DFT results

trigonal CaMn₂As₂ (P3̄m1, No. 164), +3% isotropic strain within the (0001) plane / DFT-HSE06 (remark: not the ground state) / lowest Γ-point phonon frequency excluding acoustic modes (imaginary reported as negative) 90.63 cm⁻¹
hexagonal W₂AlC (P6₃/mmc, No. 194), -1.5% isotropic strain within the (101̄0) plane / PET-MAD-S 1.6 (machine-learned potential) / strain energy per atom 7.823 meV atom⁻¹ / average in-plane normal stress (+ tensile, − compressive) -6.354 GPa
rhombohedral HgCd₄Se₂Te₃ (R3m, No. 160) / SevenNet-0 (machine-learned potential) / E_form -0.46 eV per atom
tetragonal BaZrO₃ (I4/mcm, No. 140) / r²SCAN+SOC / cell volume per atom 14.9 Å³ per atom [experimental value: BaZrO3 (Pm-3m): volume 14.73 Å³/atom (diffraction)]